Ar_i^{0} in WTiMo2S8 (space group P-6m2) (36-atom host supercell, chemical potentials taken from the elemental phases) was studied in r²SCAN+D3(BJ), where its E_form equals 2.0 eV. K_Cs^{0} in CsK3Cl4 (space group Pm-3m) (32-atom host supercell) was studied in DFT (PBEsol), where its calculated largest eigenvalue gap in the neighborhood of the Fermi level equals 4.508 eV and its calculated HOMO-LUMO gap equals 4.508 eV. Within HSE06 hybrid DFT, InAlO3 (space group R3c) is found to have a calculated bandgap of 3.9 eV. Within DFT (PBEsol), B2NP (space group R3m) is found to have a lattice constant a of 2.893 Å, a c of 14.42 Å, a density of 3.175 g/cm³, an average nearest-neighbor distance of 1.684 Å and an avg. distance from P to its 4 NNs of 1.875 Å. Hf3CN2 (space group P-3m1) was studied in PET-OMAD-S (machine-learned potential), where its bulk elastic modulus equals 251 GPa. Within r2SCAN meta-GGA, P substituting for Sn in Si4Ge3Sn (space group P3m1) (1 in 4) (remark: doubtful: it includes the strain energy of another functional's geometry) is found to have a substitution energy of 0.0 eV. Within rev-vdW-DF2, Mn2P2As3BrCl2 (space group Cm) is found to have a formation energy of -0.3 eV/atom. Within DFT (PBEsol), C_i^{0} in tungsten hemicarbide (W2C) (space group Pbcn) (24-atom simulation cell, W-rich chemical potentials) is found to have an E_form of 1.8 eV. the (11-20) AuInSeTe surface (space group R3m) (6.8 Å thick film) was studied in DFT (PBE), where its average nearest-neighbor distance equals 2.652 Å, its film thickness (nucleus to nucleus) equals 5.350 Å and its shortest interatomic distance equals 2.615 Å. Within DFT (PBEsol), the (100) surface plane of lautite (CuAsS) (5.6 Å thick film) is found to have an electron affinity of 4.2 eV. Within DFT (PBEsol), the (010) surface of Ca4CTeI2 (space group C2/m) (8.3 Å film) is found to have an ionization energy of 2.8 eV. V_Sb^{0} in SrZn2Sb2 (space group P-3m1) (30-atom host supercell, chemical potentials taken from the elemental phases) was studied in PET-OMAD-S (machine-learned potential), where its E_form equals 2.2 eV. Within DFT (PBEsol), the (010) surface of PtPdSi2 (space group Pmc21) (18.2 Å film) is found to have a DOS within ~0.2 eV of EF of 0.416 states/eV per atom. Within DFT (PBEsol), magnesium metasilicate (MgSiO3) (space group R3c) (remark: without LO-TO splitting) is found to have an ω_max(Γ) of 832 1/cm. When MgSiO3 (R-3) is measured, the highest zone-centre phonon is 802 cm⁻¹ (powder, 293 K, Raman spectroscopy). the (110) rock salt zirconium(III) nitride surface (9.7 Å thick film) was studied in DFT (PBEsol), where its DOS within ~0.2 eV of EF equals 0.347 states/eV per atom. Ni_Cu^{0} in W2NiCuAl4 (space group P4/mmm) (32-atom host supercell, chemical potentials taken from the elemental phases) was studied in SevenNet-0 (machine-learned potential), where its E_form equals -0.5 eV. Within PET-OMat-S (machine-learned potential), Mn3Ge (space group P63/mmc) is found to have a V/N of 12 Å3/atom. the (110) MnCoNi2 surface (space group Pmmm) (5.9 Å thick film) was studied in DFT-LDA (remark: not the ground state; doubtful), where its DOS within ~0.2 eV of EF equals 1.445 states/eV per atom, its spin polarization near the Fermi level equals -12.47 % and its largest atomic spin magnetic moment equals 3.076 Bohr magnetons. Within DFT-LDA, Br_Se in W2S3Se (space group P-3m1) (1 of 6 replaced) (remark: doubtful: it includes the strain energy of another functional's geometry) is found to have a substitution energy of 0.9 eV. RuAl2 (space group I4/mmm) was studied in r2SCAN meta-GGA, where its formation energy equals -0.8 eV/atom. A sheet of FeNiCl4 (space group C2/m) (2 layers) was studied in rev-vdW-DF2, where its largest atomic spin magnetic moment equals 3.544 Bohr magnetons. O_i^{0} in 2H-aluminium nitride (36-atom simulation cell, Al-rich chemical potentials) was studied in MACE-MPA-0 (machine-learned potential), where its E_form equals 1.3 eV. TaRuN (space group P4/nmm) was studied in LAK, where its DOS within ~0.4 eV of EF equals 0.509 states/eV per atom. Within DFT-LDA, the (110) surface plane of hafnium zirconate (HfZrO4) (space group I41/a) (5.4 Å thick film) is found to have an electron affinity of 2.7 eV.